Calculated properties

formula & space group & system & experiment & method & remark & result \\
\hline
In2AlN3 & P3m1 & +2% biaxial strain in the (0001) plane & - & PBEsol+D3 & - & electron effective mass 0.08 electron masses \\
GaBNAs & Pmn2$_{1}$, #31 & - & - & DFT (r2SCAN) & - & formation energy -0.34 eV per atom \\
rhombohedral FeF3 & R-3c & - & - & RPBE & not the ground state; doubtful & hole mass (harmonic mean over directions) 1.651 m_e \\
PdCu$_{2}$AuSn$_{2}$ & I4mm, #107 & - & - & PET-OMat-S (machine-learned potential) & - & formation energy -0.18 eV per atom \\
Pb$_{4}$Zn$_{2}$SeTe$_{5}$ & Pm, #6 & (010)-plane biaxial strain: -1.6% & - & DFT-PBE & doubtful & hole mass (harmonic mean over directions) 0.310 m_e \\
In$_{2}$NiSn & P3m1, #156 & - & - & DFT-PBEsol & - & density of states within about 0.2 eV of the Fermi level 0.534 states/eV per atom \\
RuNi & P4/mmm & - & - & DFT-PBEsol & - & lowest optical phonon at the zone centre (negative if imaginary) 186.4 cm⁻¹ \\
ZnTe & P6$_{3}$/mmc, #194 & - & ZnTe (F-43m): volume = 28.08 Å³/atom (diffraction) & DFT-PBE & doubtful & volume 24.1 Å³ per atom \\
CuIn$_{4}$ & I4/mmm, #139 & +1% [001] uniaxial strain & - & PET-MAD-S 1.6 (machine-learned potential) & doubtful: it relaxed to a cell whose proportions differ from the given one's by over 8% & volume 22.4 Å³ per atom \\
GeSb$_{2}$Te$_{4}$ & - & two-dimensional crystal & - & DFT (LDA) & doubtful & electron affinity 4.84 eV \\
ordered MoS$_{1.5}$Se$_{0.5}$ & P3m1, #156 & - & - & GFN1-xTB (tight binding) & doubtful: it relaxed to a cell whose proportions differ from the given one's by over 8% & elastic constant C33 78.62 GPa; elastic constant C44 6.80 GPa; Poisson's ratio (Hill average) 0.297 \\
CaCdAsI & Pmm2, #25 & using the CaZnAsI cell parameters & - & HSE06@PBE & - & calculated band gap 1.72 eV \\